Compound  Symmetry  System  Functional  Remark  Cell volume per atom [Å³/atom]  experimental value
Ti2FeN  R-3m  -  PBEsol  -  11.3  -
Hg2NBr  P63/mmc  -  PET-MAD-S 1.6 (machine-learned potential)  -  27.2  -
Mo5W4Nb  P4/mmm  ε_[001] = +1%, uniaxial  r2SCAN  -  16.1  -
AgMg3Ca4Sr4  P1  -  PBEsol  -  37.6  -
GaMo  Pm-3m  -  r2SCAN-L  -  15.0  -
BaBiO3  Pm-3m  at 8 GPa  r2SCAN  -  15.8  BaBiO3 (C2/m) at ambient pressure: volume 16.51 Å³/atom (diffraction)
PtNiSi2  Pmn21  -  PBEsol  -  13.4  -
CuCoNiIr  P3m1  -  PBEsol  -  12.0  -
C16H6Cl2N4  P21/c  at 6 GPa  r2SCAN+D4  -  9.0  C16H6Cl2N4 (P21/c) at ambient pressure: volume 11.69 Å³/atom (296 K, diffraction)
PdNi4Co3  P2/m  -  EAM (force field)  -  11.6  -
ZrAl3-type Pd3In  I4/mmm  +0.5% uniaxial strain along [001]  PBEsol  -  15.6  -
MgSn4S2Te3  I4/mmm  -  PBEsol  -  27.2  -
SrCo2B2  Fddd  -  PET-OMat-S (machine-learned potential)  -  13.1  -
InGaAl6P8  Cm  -  r2SCAN  -  21.1  -
ScNaO2  P63/mmc  -  TM  -  11.9  ScNaO2 (R-3m): volume 11.77 Å³/atom (diffraction)
CrNaCs2F6  Fm-3m  -  TPSS  -  16.9  CrNaCs2F6 (R-3m): volume 16.88 Å³/atom (diffraction)
Cr2Ta3  I4/mmm  -  PET-OMat-S (machine-learned potential)  -  15.5  -
BaTl2Se2O8  R-3m  -  PBEsol  -  16.7  -
FeRb2F5  P4/mmm  ε_[001] = -1.5%, uniaxial  HSE06  -  19.6  unstrained FeRb2F5 (Pnma): volume 16.48 Å³/atom (diffraction)
MgBa2N6Ge6O6  R-3  -  r2SCAN  -  14.7  -
Y2TaP3O  Immm  -  PBEsol  -  19.3  -
wurtzite beryllium oxide  -  ε_[1-100] = -3.6%, uniaxial  MS1  -  6.7  unstrained BeO (P63mc): volume 6.90 Å³/atom (diffraction)
Li3NbO4  I-43m  -  SevenNet-0 (machine-learned potential)  -  9.7  volume 9.30 Å³/atom (295 K, diffraction)
Pd4V3Ta  Amm2  -  r2SCAN  -  14.8  -
Ga2MgAg2Y2  P-1  C2/m-type ordering  PBEsol  -  20.6  -
Pd4SnSb  P4mm  -  OFR2  -  17.5  -
Cs3RhF6  C2/m  -1% uniaxial strain along [010]  PBEsol  -  20.9  -
KAlO2  Pbca  +1.6% biaxial strain in the (001) plane  MACE-MPA-0+D3(BJ) (machine-learned potential)  -  14.7  unstrained KAlO2 (Pbca): volume 14.35 Å³/atom (diffraction)
PdFeS2  P-6m2  16 GPa  r2SCAN  doubtful  13.9  -
Nb2ZnLaO7Cl  P4/mmm  -  PET-OMat-S (machine-learned potential)  -  15.3  -
SnSiO4  Pmma  -  PBEsol  -  22.2  -
tantalum phosphide  P63/mmc  -  PET-OMAD-S (machine-learned potential)  -  18.9  -